Cd3Zn2MgO6 (Cm) was studied in PBEsol, where its atomic volume equals 14 Å³/atom.

Within LDA, a neutral Ge-on-Si antisite in SiGe (Iba2) (32-atom cell) is found to have a density of electronic states g(E) within roughly 0.4 eV on either side of the Fermi level of 0.200 states/eV per atom.

Within PBEsol, As at the S position (As_S) (12-fold site) in cotunnite-type ThS2 (substitution level 1/16) (remark: doubtful) is found to have a calculated largest energy gap near the Fermi level of 0.341 eV.

the AlGaN2 (11-20) surface (P3m1) (d_slab = 9.5 Å) was studied in PBE, where its IP equals 5.8 eV.

VHfO4 (P-421m) was studied in WC (remark: doubtful: it includes the strain energy of another functional's geometry), where its formation energy per atom equals -3.0 eV atom⁻¹.

GaInAs2 (P3m1) was studied in PBE+D3 (remark: doubtful: it includes the strain energy of another functional's geometry), where its formation energy per atom equals -0.3 eV atom⁻¹.

A neutral H interstitial in AuGa2 (Fm-3m) (24-atom cell, Ga-rich) was studied in PET-MAD-S 1.6 (machine-learned potential), where its defect formation enthalpy ΔH_f equals 1.0 eV.

wurtzite BP was studied in r2SCAN, where its formation energy per atom equals -0.5 eV atom⁻¹. Measurements on BP (F-43m) find a formation enthalpy of -115.5 kJ/mol (298 K, fluorine combustion calorimetry).

Within r2SCAN, a 2D form of HfSeTe (P3m1) (4 monolayers) (remark: doubtful) is found to have a workfunction of 4.8 eV.

Within PET-OMat-S+D3(BJ) (machine-learned potential), the (11-20) surface of In4NP2As (R3m) (10.2 Å film) is found to have an E_surf of 0.6 J/m².

Within PBEsol, the (0001) surface of MnFe2 (P-3m1) (9.5 Å film) (remark: doubtful) is found to have a workfunction of 4.2 eV.

Within PET-OMAD-S+D3(BJ) (machine-learned potential), GaInSSe (Cm) is found to have a formation energy per atom of -0.5 eV atom⁻¹.